VW2MoSi8 (Cmmm)
functional: r²SCAN+SOC
volume: 13.2 Å³/atom

CaIrO3-type magnesium metagermanate, -1% (100) biaxial strain
functional: TPSS
volume: 9.2 Å³/atom
lab value: unstrained MgGeO3 (C2/c): volume = 10.88 Å³/atom (293 K, diffraction)

Au$_{2}$CaGa$_{2}$Sr (P$\bar{3}$m1, No. 164)
functional: r²SCAN+D3(BJ)-ATM+SOC
average DOS within approximately ±0.2 eV of the Fermi level: 0.517 states/eV per atom

Cu$_{3}$In$_{2}$Ni (P$\bar{3}$m1, No. 164)
functional: hybrid DFT (HSE06)
remark: without LO-TO splitting
highest-frequency Γ mode without LO–TO splitting: 188 cm-1

HfIn$_{2}$N$_{4}$Zn (Pm, No. 6)
functional: DFT-PBEsol
effective mass of electrons: 0.16 m₀

Mg$_{4}$Ra$_{2}$S$_{3}$Se$_{3}$ (C2, No. 5)
functional: hybrid DFT (HSE06)
calculated E$_{g}$: 2.83 eV

RuCuAl2 (R3m), on the lattice of AgCuAl2
functional: OFR2
remark: doubtful
average electron speed at the Fermi level: 4.432 10⁵ m/s

GaNi$_{4}$Ti (F$\bar{4}$3m, No. 216)
functional: DFT-PBEsol
bulk modulus: 199 GPa

F$_{6}$IrNa (R$\bar{3}$m, No. 166)
functional: hybrid DFT (HSE06)
maximum atom-resolved spin moment: 1.119 μ_B

BaCdNi$_{2}$ (R$\bar{3}$m, No. 166)
functional: DFT (LDA)
volume: 21.3 Å³/atom

BeCuGaSe$_{3}$ (Cm, No. 8)
functional: DFT (r2SCAN)
effective mass of electrons: 0.16 m₀

LaYO$_{3}$ (lanthanum yttrium oxide) (P$\bar{3}$m1, No. 164), at 7.5 GPa
functional: G0W0+BSE
n$_{BSE}$(589 nm): 2.173

ordered MgSe$_{0.5}$S$_{0.5}$ (P$\bar{4}$m2, No. 115), (2+2) SL
functional: DFT-PBEsol
mean κ$_{lat}$ (T = 300 K): 11.24 W m⁻¹ K⁻¹
300 K lattice thermal conductivity (LTC) transverse to the c axis: 12.87 W m⁻¹ K⁻¹
κ$_{L}$ along the c axis at room temperature: 7.978 W m⁻¹ K⁻¹
average κ$_{L}$ at room temperature (isotopically pure): 11.72 W m⁻¹ K⁻¹

RbRhS$_{2}$ (P$\bar{3}$m1, No. 164)
functional: DFT-PBEsol
bulk modulus: 72 GPa

CO$_{2}$ (carbon dioxide) (Pa$\bar{3}$, No. 205)
functional: r²SCAN+D3(BJ)
formation energy per atom: -1.41 eV per atom

ordered In$_{0.625}$Al$_{0.375}$N (Cm, No. 8)
functional: MS0
volume: 13.5 Å³/atom

Au$_{2}$Cl$_{3}$Na (I4/mmm, No. 139)
functional: hybrid DFT (HSE06)
remark: doubtful: it relaxed to a cell whose proportions differ from the given one's by over 8%
effective mass of electrons: 0.45 m₀

Cd$_{2}$Hg$_{2}$Se$_{3}$Te (P3m1, No. 156)
functional: N12-SX
remark: doubtful: the gap is so narrow that the bands may be inverted
effective mass of electrons: 0.03 m₀

V$_{3}$Si (trivanadium silicide) (Pm$\bar{3}$m, No. 221)
functional: rSCAN
calculated E$_{g}$: 0.00 eV
lab value: V3Si (Pm-3n): band gap = 0 eV (a metal, no gap)

Al$_{4}$As$_{3}$GaSb$_{2}$ (R3m, No. 160)
functional: DFT-PBEsol
volume: 25.3 Å³/atom

Co$_{3}$Mo$_{2}$Ti$_{3}$V$_{3}$W (Imm2, No. 44)
functional: SevenNet-0 (machine-learned potential)
bulk modulus: 204 GPa

Au$_{2}$FeRh (I$\bar{4}$m2, No. 119), at 4 GPa
functional: DFT-PBEsol
average DOS within approximately ±0.2 eV of the Fermi level: 0.635 states/eV per atom
average electron speed at the Fermi level: 4.037 10⁵ m/s
spin polarisation near the Fermi level: -35.79 %
maximum atom-resolved spin moment: 3.155 μ_B

HfPtZr (P4/nmm, No. 129)
functional: hybrid DFT (HSE06)
bulk modulus: 153 GPa

Cd$_{2}$SiO$_{4}$ (cadmium orthosilicate) (I4/mmm, No. 139)
functional: DFT-PBEsol
remark: without LO-TO splitting
highest-frequency Γ mode without LO–TO splitting: 791 cm-1